First-principles data

| compound | space group | method | result | experimental value |
|---|---|---|---|---|
| Ti-W compound TiW2 | P-3m1 | EAM (force field) | C44 80.73 GPa; Hill-averaged Poisson ratio 0.285; polycrystalline longitudinal sound velocity 4.881 km s⁻¹; speed of sound (shear waves, polycrystal) 2.675 km s⁻¹; elastic Debye temperature θD 347.8 K | - |
| copper | Fm-3m | r2SCAN | C44 91.51 GPa; isotropically averaged Drude plasma energy 9.252 eV; direction-averaged ρλ 6.583 10⁻¹⁶ Ω m²; Hill-averaged Poisson ratio 0.342; polycrystalline longitudinal sound velocity 5.096 km s⁻¹; speed of sound (shear waves, polycrystal) 2.498 km s⁻¹ | C44 75 GPa (from elastic measurements), plasma energy 9.3 eV (bulk), Poisson's ratio 0.34 (fcc, 298 K), longitudinal speed of sound 4.76 km/s (polycrystal, 295 K), transverse speed of sound 2310 m/s (fcc, polycrystal) |
| Ru-Cu-Nb compound RuCuNb2 | P4/mmm | MACE-MPA-0 (machine-learned potential) | C44 60.00 GPa; Hill-averaged Poisson ratio 0.350; polycrystalline longitudinal sound velocity 4.788 km s⁻¹; speed of sound (shear waves, polycrystal) 2.302 km s⁻¹; elastic Debye temperature θD 307.5 K | - |
| InBNP | R3m | PET-OMAD-S (machine-learned potential) | C44 42.89 GPa; Hill-averaged Poisson ratio 0.288; polycrystalline longitudinal sound velocity 6.484 km s⁻¹; speed of sound (shear waves, polycrystal) 3.537 km s⁻¹; elastic Debye temperature θD 490.4 K | - |
| MgZnSe2 (magnesium zinc selenide) | P3m1 | PET-OMAD-S (machine-learned potential) | C44 14.32 GPa; Hill-averaged Poisson ratio 0.350; polycrystalline longitudinal sound velocity 4.256 km s⁻¹; speed of sound (shear waves, polycrystal) 2.043 km s⁻¹; elastic Debye temperature θD 236.3 K | - |
| Ti-Al compound TiAl2 | Fm-3m | PBE | C44 7.72 GPa; Hill-averaged Poisson ratio 0.446; polycrystalline longitudinal sound velocity 5.377 km s⁻¹; speed of sound (shear waves, polycrystal) 1.673 km s⁻¹; elastic Debye temperature θD 209.2 K | - |
| chalcopyrite copper gallium selenide | I-42d | PBEsol | C44 42.09 GPa; Hill-averaged Poisson ratio 0.310; polycrystalline longitudinal sound velocity 4.458 km s⁻¹; speed of sound (shear waves, polycrystal) 2.339 km s⁻¹; elastic Debye temperature θD 280.0 K | Debye temperature 262 K (calorimetric, specific heat) |
| WMoC (tungsten molybdenum carbide) | R3m | SevenNet-l3i5 (machine-learned potential) | C44 79.94 GPa; Hill-averaged Poisson ratio 0.355; polycrystalline longitudinal sound velocity 5.201 km s⁻¹; speed of sound (shear waves, polycrystal) 2.465 km s⁻¹; elastic Debye temperature θD 353.3 K | - |